At the rev-vdW-DF2 level, NbMoSe3Te (space group P3m1) shows a ΔHf of -0.63 eV per atom.

At the PBEsol level, TiVO4 (space group Cmmm) (remark: doubtful: it includes the strain energy of another functional's geometry) shows a ΔHf of -2.69 eV per atom.

According to MACE-MPA-0 (machine-learned potential), Ta5CrC6 (space group Cmmm) has a ΔHf of -0.52 eV per atom.

According to PBE+U, Eu2CdB6O12 (space group R-3) has a ΔHf of -2.87 eV per atom.

According to PBEsol, FeCo2Ni (space group P2/m) has a ΔHf of 0.00 eV per atom.

According to PBE, VMn2Si2P10 (space group C2/c) has a ΔHf of -0.28 eV per atom.

At the PBEsol level, SrSnTi2O6 (space group I-42m) shows a ΔHf of -2.81 eV per atom.

At the SevenNet-l3i5 (machine-learned potential) level, ilmenite-type LiTaO3 (space group R-3) shows a ΔHf of -2.68 eV per atom. In experiments on LiTaO3 (rhombohedral, R3c), the formation enthalpy is -1416 kJ/mol (powder, 298 K, oxide melt solution calorimetry with thermochemical cycle).

At the PBE level, Nb2VCo6Ni3 (space group P63mc) shows a ΔHf of -0.09 eV per atom.

According to LDA, Cs3Ag3Bi2 (space group P-6m2) has a ΔHf of 0.23 eV per atom.

According to optB88-vdW, YNbO4 (space group P-4m2) has a ΔHf of -3.32 eV per atom.

According to PBEsol, C15 HfNi2 has a ΔHf of -0.51 eV per atom.